DFT results

Ag2In intermetallic (R3m, No. 160), (11-20) surface, 4.5 Å thick; PBE (remark: doubtful); density of states N(E) averaged over approximately EF ± 0.2 eV: 0.512 states/eV per atom
Be2SeS (P-4m2); MACE-MPA-0 (machine-learned potential); atomic volume: 16.1 Å³ per atom
ordered CoGe0.5Si0.5 (P21, No. 4), (001) surface, 17.9 Å thick; LAK; work function Φ: 4.51 eV
SrInSn intermetallic (P63/mmc, No. 194); PBEsol; formation energy per atom: -0.55 eV/atom
yttrium oxide (Y2O3) (R-3c, No. 167), (0001) surface, 15.2 Å thick; SevenNet-l3i5 (machine-learned potential); specific surface energy: 1.27 J/m2; vs measured: Y2O3 (cubic, Ia-3): mean surface energy 1.66 J/m² (surface enthalpy)
GeSi2C2Sn (P3m1); PBEsol; density of states N(E) averaged over approximately EF ± 0.4 eV: 0.133 states/eV per atom
lithium strontium gallium telluride (Li3SrGaTe4) (P-43m, No. 215), titanium at the gallium position, 1 in every 4 substituted; PBE0 (remark: doubtful); computed largest gap near EF: 2.045 eV; M_tot per cell: 1 μ_B
Sn2GeSeTe2 (P3m1, No. 156); PBE; atomic volume: 29.7 Å³ per atom
ordered Ge0.5Si0.5O2 (P-421m, No. 113), (100) surface, 8.7 Å thick; PBE+D3(BJ) (remark: doubtful: it includes the strain energy of another functional's geometry); specific surface energy: 1.26 J/m2
Sb2SSeTe (R3m); PBE+D3(BJ); CBM effective mass: 0.12 m0
4Hc-TaSe2, nanosheet, 4L; PBE+D3(BJ); density of states N(E) averaged over approximately EF ± 0.2 eV: 0.772 states/eV per atom
ordered GeS0.5Se0.5, neutral vacancy on the germanium sublattice (next to 2 S and 1 Se) in a sheet, 32-atom supercell; PBEsol; work function Φ: 5.05 eV
CuBiTeSe (Pmc21, No. 26), (010) surface, 8.7 Å thick; PBE; conduction band minimum below the vacuum level: 4.45 eV
ordered Sb2Se1.5Te1.5 (P-1, No. 2), sulfur at the selenium position (6-fold site), 1 in every 9 substituted; HSE06 (remark: doubtful: the step to a band edge, which was taken from another method's bands, may not hold here); computed highest occupied to lowest unoccupied eigenvalue gap: 0.000 eV
NiPS3 (C2/m, No. 12), nanosheet, 2L; r2SCAN+rVV10 (remark: not the ground state); E_vac − E_VBM: 5.64 eV; vs measured: NiPS3 (C2/m): ionisation energy 6.2 eV (UV photoelectron spectroscopy)
chalcopyrite CuGaSe2, (110) surface, 3.9 Å thick; PW91; computed band gap: 1.95 eV; vs measured: bulk CuGaSe2 (chalcopyrite, I-42d): band gap 1.68 eV (300 K)